DFT results

SrI2 [P-62m] / DFT-LDA / volume 34.9 Å³/atom; vs measured: SrI2 (Pbca): volume = 41.45 Å³/atom (diffraction)
ordered Cs₀.₅K₀.₅LiSnS₂ [#8] / r²SCAN / volume 28.1 Å³/atom